formula; symmetry; system; measured; method; remark; result
CoCu5Pd3; Imm2; at 5 GPa; -; r²SCAN; -; total magnetic moment per atom 0.27 μB/atom
L10 PtFe; P4/mmm; -; "ordered moment = 2.8 μB (for Fe, by neutron diffraction, on a bulk sample); PtFe (L1_0, P4/mmm): magnetic anisotropy constant = 6.6 MJ/m³ (uniaxial Ku)"; GAM; not the ground state; "density of electronic states g(E) within roughly 0.4 eV on either side of the Fermi level 1.304 states/eV per atom; maximum atom-resolved spin moment 3.273 Bohr magnetons; spin-orbit-induced magnetic anisotropy energy (positive for an easy axis) -1.581 meV atom⁻¹; magnetocrystalline anisotropy constant K (K > 0 for an easy axis) -17.62 MJ/m³; μ_orb of the most magnetic element 0.098 Bohr magnetons"